Calculations on Mn$_3$MgSTe$_3$ (No. 38) with PBEsol+SOC (remark: not the ground state) yield a largest spin moment on one atom of 4.380 μB and a largest orbital moment on one atom, in size of 0.020 μB.
Calculations on Sn$_2$Ca (No. 164) (+3% axial strain in the [11$\bar{2}$0] direction) with DFT-PBEsol yield an energy relative to the unstrained cell of 1.851 meV/atom and a uniaxial stress, positive in tension of 0.533 GPa.
With DFT (LDA), we obtain for GaNb$_4$GeC$_2$ (No. 187) a calculated band gap of 0.00 eV.
With HSE06+D3, we obtain for AgCaSeCl (No. 166) (+3% (0001) biaxial strain) a calculated band gap of 2.60 eV.
With DFT (LDA), we obtain for Ga$_3$RuMg$_2$ (No. 166) (-3% biaxial strain parallel to (0001), zero out-of-plane strain) a density of states within about 0.2 eV of the Fermi level of 0.362 states/eV per atom.
In the lab, unstrained KZnF3 (Pm-3m) shows a volume of 13.29 Å³/atom (diffraction). With PET-OMAD-S (machine-learned potential), we obtain for perovskite potassium zinc trifluoride (+3% (001) biaxial strain) a volume of 13.8 Å³ per atom.
Calculations on ZrHfCGe (No. 187) with HSE12s yield a calculated band gap of 0.00 eV.
With BEEF-vdW, we obtain for CuAl6 (C2/m) a volume of 15.6 Å³ per atom.
Calculations on InAlSe$_2$ (No. 123) with DFT-r2SCAN yield a calculated band gap of 0.00 eV.
Calculations on Mo$_2$TiNb (No. 216) (keeping the NbWMo$_2$ lattice) with LDA (VWN) yield a density of states within about 0.2 eV of the Fermi level of 1.086 states/eV per atom and a mean Fermi velocity of 5.178 10⁵ m/s.
Calculations on MgBaSe$_2$ (No. 63) with DFT-r2SCAN yield a volume of 29.8 Å³ per atom.
Calculations on rutile (titanium(IV) oxide) (shear strain of +1.8% between the [110] and [001] directions) with DFT-PBEsol yield an energy relative to the unstrained cell of 1.259 meV/atom and a shear stress of 2.161 GPa.
With PET-MAD-S 1.6 (machine-learned potential), we obtain for SnPb$_3$S$_4$ (No. 166) a formation energy of -0.63 eV per atom.
With DFT-r2SCAN, we obtain for IrCo3Si4 (R3) a volume of 11.3 Å³ per atom.
With SOGGA, we obtain for B20 RuGe a volume of 13.9 Å³ per atom.
Calculations on ZnCuLa$_2$N (No. 123) with PET-OMat-S (machine-learned potential) yield a formation energy of -0.54 eV per atom.
As measured, InN (F-43m) has a band gap of 0.61 eV (zincblende, direct). With r2SCANh, we obtain for InN (F-43m) a calculated smallest direct gap of 0.480 eV.
With DFT-HSE06, we obtain for Hg$_2$MgSe$_3$ (No. 36) a density of 6.456 g/cm³, a mean distance to the nearest neighbour of 2.610 Å, a lattice constant a of 12.92 Å, a lattice constant b of 7.466 Å, a lattice constant c of 7.063 Å and a mean distance from Se to its 4 nearest neighbours of 2.643 Å.
With DFT-r2SCAN, we obtain for FeRbSe$_2$ (No. 15) a volume of 30.3 Å³ per atom.
With DFT-PBEsol, we obtain for WNb$_2$Si$_6$ (No. 21) a density of states within about 0.2 eV of the Fermi level of 0.319 states/eV per atom, a shear modulus (Hill average) of 155.9 GPa, a Young's modulus (Hill average) of 372.0 GPa, a Poisson's ratio (Hill average) of 0.193, a longitudinal speed of sound in a polycrystal of 7.601 km/s and a transverse speed of sound in a polycrystal of 4.689 km/s.
When unstrained HgS (F-43m) is measured, the volume is 25.05 Å³/atom (diffraction). Calculations on beta-HgS (F-43m) (+0.5% uniaxial strain along [001]) with HSEsol yield a volume of 25.2 Å³ per atom.
Calculations on WSnS$_2$Se$_2$ (No. 8) with rVV10 yield a density of states within about 0.2 eV of the Fermi level of 0.406 states/eV per atom.
Calculations on MgCa$_2$N$_2$ (No. 12) (+0.5% (001) biaxial strain) with DFT-PBEsol yield an energy relative to the unstrained cell of 0.411 meV/atom and a mean in-plane stress, positive in tension of 0.769 GPa.
Calculations on RbCN (No. 59) (keeping the KCN lattice) with DFT-r2SCAN (remark: without LO-TO splitting) yield a highest zone-center phonon of 2158 cm⁻¹.
With PET-OMAD-S (machine-learned potential), we obtain for PbCaAg$_2$Br$_6$ (No. 146) an elastic constant C44 of 8.06 GPa, a Poisson's ratio (Hill average) of 0.403, a longitudinal speed of sound in a polycrystal of 2.766 km/s, a transverse speed of sound in a polycrystal of 1.114 km/s and an elastic Debye temperature of 121.5 K.
Calculations on NbTa$_5$C$_2$N$_4$ (No. 38) with DFT-PBEsol yield a density of states within about 0.4 eV of the Fermi level of 0.247 states/eV per atom, a shear modulus (Hill average) of 176.4 GPa, a Young's modulus (Hill average) of 444.8 GPa, a Poisson's ratio (Hill average) of 0.261, a longitudinal speed of sound in a polycrystal of 6.469 km/s and a transverse speed of sound in a polycrystal of 3.682 km/s.
With MACE-MPA-0 (machine-learned potential), we obtain for Pb$_3$Y$_6$O$_2$ (No. 139) (remark: without LO-TO splitting) a highest zone-center phonon of 301 cm⁻¹.
Calculations on Sn$_2$ZrSe$_6$ (No. 12) with HSE06+D3(BJ) yield a calculated smallest direct gap of 1.033 eV.
With DFT-HSE06, we obtain for LaGaAl3 (I4mm) a volume of 20.7 Å³ per atom.
With DFT-r2SCAN, we obtain for BaPdSiGe2 (I4mm) a lowest optical phonon at the zone centre (negative if imaginary) of 109.8 cm⁻¹.
Calculations on MoW$_4$Ta (No. 164) with DFT-PBEsol yield a formation energy of -0.08 eV per atom.
With r2SCAN+rVV10, we obtain for Zn3Sc2O6 (R3m) a volume of 12.0 Å³ per atom.